First-principles data

Ag1 Al1 Cu1 In2 Li1 Mg4 S10 in C2, no. 5 by derived from HSE06, and from the study of doping limits (r²SCAN, against HSE06's band edges) → doping-limit window width 0.96 eV
Cs1 Ga2 In2 Zr4 in Cmmm, no. 65 by r2SCAN → maximum on-site magnetic moment 0.34 μB, magnetisation μ0M 0.00 T, magnitude of the spin polarisation of the Fermi-level density of states 0.00 %, energy change from FM to the most stable non-FM ordering -9.2 meV per magnetic atom
Gd2 Mg1 O2 Se2 in R3̄m, no. 166 by r2SCAN → ΔEf -2.8 eV/atom
Al1 Ge1 Pt2 in Pmc2₁, no. 26 by r2SCAN → computed band gap 0.0 eV
B2 S3 in R3̄, no. 148 by optB86b-vdW → net spin moment 0.0 μ_B/atom
LaPd2Ga3 in P6/mmm by PBEsol → crystal density 8.66 g cm⁻³, decomposition energy (negative if stable) 16 meV atom⁻¹, density of states at the Fermi energy 0.40 per eV per atom
beta-BiNbO₄ by HSE06 → computed band gap 3.8 eV [experiment: band gap 3.36 eV (powder, diffuse reflectance)]
La1 S3 Sc1 in Pnma, no. 62, Mg_Sc defect by r²SCAN, against HSE06's band edges → depth of the donor charge transition level from the CBM 0.89 eV, dopant acceptor ionization energy EA − EV 0.09 eV, depth ΔE of the deepest defect level from the closer of Ec and Ev 0.09 eV